HSE06 predicts that sodium scandium silver chloride (NaScAg2Cl6) (space group R3, #146) (at 6 GPa) has a calculated band gap of 4.58 eV.
r2SCAN+rVV10 predicts that zirconium titanium palladium silicide (ZrTiPd2Si2) (space group P-4m2, #115) (P-4m2 order with 100% unlike pairs) has a calculated band gap of 0.85 eV.
r2SCAN gives Cu3AsSe4 (space group P-43m, #215) (-3% uniaxial strain along [001], other dimensions held) a calculated band gap of 0.00 eV. In experiments on unstrained Cu3AsSe4 (I-42m), the band gap is 0.88 eV (298 K).
r2SCAN predicts that Nb5Cr intermetallic (space group Cmmm, #65) (+2% biaxial strain in the (001) plane) has a calculated band gap of 0.00 eV.
r2SCAN+D3(BJ) predicts that Mo3TiSe6Te2 (space group Imm2, #44) (+2.25% biaxial strain in the (010) plane, other dimensions held) has a calculated band gap of 0.00 eV.
HSEsol gives Co2ZrSi2 (space group I4/mmm) (+3% biaxial strain in the (100) plane) a calculated band gap of 0.00 eV.
HSE06 gives Pb3Mg3Se2Te4 (space group P3m1, #156) a calculated band gap of 0.87 eV.
LDA (VWN) gives CrRh2Pb intermetallic (space group I4/mmm, #139) a calculated band gap of 0.00 eV.
PBEsol0 predicts that CsPbI3 (space group Cmcm) has a calculated band gap of 3.75 eV.
r2SCAN+D3(BJ) predicts that Hf3S5Te (space group P3m1, #156) (+3.6% biaxial strain in the (0001) plane) (remark: doubtful: the gap is so narrow that the bands may be crossed or inverted) has a calculated band gap of 0.10 eV.
GW (G₀W₀@PBE) gives cubic CsPbBr3 (space group Pm-3m) a calculated band gap of 2.58 eV.
HSE03 predicts that Bi2Te3-type In2Te3 has a calculated band gap of 0.00 eV. As measured, In2Te3 (F-43m) has a band gap of 1.04 eV (298 K, indirect).
DD-r2SCANH gives ordered Ga0.25Al0.75N (space group R3m, #160) a calculated band gap of 4.96 eV. In the lab, Ga0.25Al0.75N (alloy, wurtzite, P63mc) shows a band gap of 5.25 eV (film, 300 K, deep-UV photoluminescence).
HSE06 predicts that WCu3 intermetallic (space group Immm, #71) has a calculated band gap of 0.00 eV.
PBEsol predicts that barium iridium boride (BaIr2B2) (space group I4/mmm, #139) has a calculated band gap of 0.00 eV.
LDA gives ordered Nb0.3Ta0.7 (space group C2/m, #12) a calculated band gap of 0.00 eV.
PBEsol predicts that Ba4Mg4AlGa3 intermetallic (space group I4mm, #107) has a calculated band gap of 0.00 eV.
MN12-SX gives bismuth sulfide (Bi2S3) (space group P31c, #159) (+1.6% biaxial strain in the (0001) plane) a calculated band gap of 1.77 eV. Experiment gives unstrained Bi2S3 (orthorhombic, Pnma) a band gap of 1.3 eV.
r2SCAN predicts that chalcopyrite MgSiAs2 (-1.5% biaxial strain in the (100) plane) has a calculated band gap of 1.43 eV. Experiment gives unstrained MgSiAs2 (I-42d) a band gap of 1.83 eV.
r2SCANh gives titanium manganese oxide (TiMnO4) (space group P2_1/c, #14) a calculated band gap of 1.85 eV.
HSE06 predicts that RuCuAl4 intermetallic (space group C2/m, #12) (+3% uniaxial strain along [100]) has a calculated band gap of 0.00 eV.
HISS gives iron boride (Fe3B) (space group Pnma, #62) (+2% biaxial strain in the (010) plane, other dimensions held) a calculated band gap of 0.00 eV.
HSE06 gives magnesium lanthanum oxide (MgLa3O) (space group Pm-3m, #221) (+2% uniaxial strain along [001]) a calculated band gap of 0.00 eV.
PBEsol predicts that YSc2Sn4 intermetallic (space group Immm, #71) has a calculated band gap of 0.00 eV.
mTASK predicts that Sc2TeSe (space group Cm) has a calculated band gap of 0.00 eV.
rVV10 gives C13H16Ru (space group P-1, #2) a calculated band gap of 2.98 eV.
HSE06 predicts that lutetium rubidium oxide (LuRbO2) (space group R-3m, #166) has a calculated band gap of 2.01 eV.
HSE06 gives BiCd2SbO6 (space group R-3, #148) (on the lattice of Zn2BiSbO6) a calculated band gap of 3.16 eV.
r2SCAN gives Au3GaSbBi (space group P2_1/m, #11) a calculated band gap of 0.00 eV.
HSE06 predicts that gallium sulfide (Ga2S3) (space group I4_1md, #109) (+2% uniaxial strain along [001], other dimensions held) has a calculated band gap of 3.61 eV. In the lab, unstrained Ga2S3 (Cc) shows a band gap of 3.2 eV.
TPSSh predicts that Ba5Sb2OSe (space group P4/mmm) (on the lattice of Ba5Bi2OSe) has a calculated band gap of 1.14 eV.
MGGAC gives silver calcium bromide (Ag2CaBr4) (space group C2/m, #12) a calculated band gap of 3.07 eV.